First-principles data

According to DFT (r2SCAN), orthorhombic VMnCd2O6 (Cmcm, No. 63) has a largest spin moment on one atom of 1.760 μB.
At the DFT (PBE) level, orthorhombic Ni2Pt3Ti3 (Ibam, No. 72) shows a largest spin moment on one atom of 0.000 μB.
According to DFT (r2SCAN), an atomically thin sheet of GeCrTe3 (ε_biax = +4% in plane) has a largest spin moment on one atom of 3.093 μB.
At the DFT (PBE) level, monoclinic CoSc2Ge2 (C2/m, No. 12) shows a largest spin moment on one atom of 0.000 μB.
According to DFT (r2SCAN), MnTiO2Br2 (Pmm2) (+2% uniaxial strain along [100]) has a largest spin moment on one atom of 4.452 μB.
At the revTPSS level, monoclinic Cr2MnS4 (C2/m, No. 12) shows a largest spin moment on one atom of 3.857 μB. Measurements on Cr2MnS4 (Fd-3m) find an ordered moment of 4.7 μB (powder, for Mn, 4.2 K, neutron diffraction).
At the PW91 level, NaMnH3 (Pm-3m) (remark: not the ground state) shows a largest spin moment on one atom of 3.773 μB.
At the PBE+U level, tetragonal Ta3Eu2RbO10 (P4/mmm, No. 123) shows a largest spin moment on one atom of 6.720 μB.
According to DFT (r2SCAN), Hg3NiF8 (Cmcm) has a largest spin moment on one atom of 1.760 μB.
At the DFT (PBE) level, orthorhombic V3TiO8 (Imm2, No. 44) shows a largest spin moment on one atom of 1.064 μB.
According to DFT (r2SCAN), CaNiZnF6 (P-31c) has a largest spin moment on one atom of 1.770 μB.
At the rev-vdW-DF2 level, tetragonal FeBiO3 (P4mm, No. 99) ((001) plane strained biaxially by -1.6%) shows a largest spin moment on one atom of 3.637 μB, an energy relative to the unstrained cell of 4.751 meV/atom and a mean in-plane stress, positive in tension of -3.546 GPa. In the lab, unstrained FeBiO3 (R3c) shows an ordered moment of 3.75 μB (for Fe).
According to DFT (r2SCAN), orthorhombic Mn2CdCa2O7 (Cmcm, No. 63) has a largest spin moment on one atom of 2.880 μB.
According to PBE+U, cubic Mn4Zn3BaO12 (Im-3, No. 204) has a largest spin moment on one atom of 3.370 μB.
At the PBE+U level, Li2Cr3OsO8 (R3m) shows a largest spin moment on one atom of 2.960 μB.
At the DFT (r2SCAN) level, orthorhombic AlMnAg2F7 (Ima2, No. 46) shows a largest spin moment on one atom of 4.620 μB.